- Al₂ScYN₄ in Pmm2, uniaxial [100] strain of -1.5%: DFT-PBEsol cell length a 3.012 Å, unit-cell edge length b 4.561 Å, c-axis length 6.152 Å, calculated density 4.790 g cm⁻³, mean nearest-neighbour (NN) spacing 2.083 Å, shortest N–neighbor distance in the first coordination shell 2.002 Å
- NaNCO in R3m, uniaxial [0001] strain of +2.4%: DFT (LDA) calculated energy band gap 4.29 eV
- In3GaN4 in Pmmm, at 3 GPa: PBE+D3(BJ) (remark: doubtful) density of electronic states g(E) within roughly 0.2 eV on either side of the Fermi level 0.264 states/eV per atom
- Th3Si2 in P4/mbm, -1% biaxial strain in the (100) plane: DFT-PBEsol lowest zone-centre optic mode frequency (negative when imaginary) 64.94 1/cm
- potassium hexabromoselenate in Fm3̄m, under biaxial strain of +0.75% in the (001) plane: DFT-PBEsol average volume per atom 31.0 A^3/atom [expt.: unstrained K2SeBr6 (Fm-3m): volume = 30.91 Å³/atom (diffraction)]
- cobalt(II) selenide in P6₃/mmc, at 4 GPa: PET-OMat-S (machine-learned potential) average volume per atom 14.2 A^3/atom [expt.: CoSe (P63/mmc) at ambient pressure: volume = 15.12 Å³/atom (diffraction)]
- rocksalt hafnium nitride, using the HfC cell parameters: vdW-DF-cx density of electronic states g(E) within roughly 0.2 eV on either side of the Fermi level 0.327 states/eV per atom, Fermi velocity averaged over the Fermi surface 10.39 10⁵ m/s
- Mg2Cd2Se3Te in Cm, -1.2% biaxial strain in the (001) plane: PET-OMat-S (machine-learned potential) strain energy per atom 1.406 meV/atom, average in-plane stress (σxx + σyy)/2 (tensile > 0) -0.640 GPa
- SnGa₂MnO₆ in P6̄m2: DFT-PBEsol net magnetic moment μ 0.37 μB per atom
- Li2ZnO4 in I41/amd: HSEsol calculated energy band gap 0.00 eV
- ordered Cd₀.₇₅Hg₀.₂₅Te in P3m1, under biaxial strain of +1% in the (0001) plane: PET-OMAD-S+D3(BJ) (machine-learned potential) average volume per atom 33.4 A^3/atom
- CuNaH₂S₂ in Pccm: HSE03 calculated min. direct gap 2.804 eV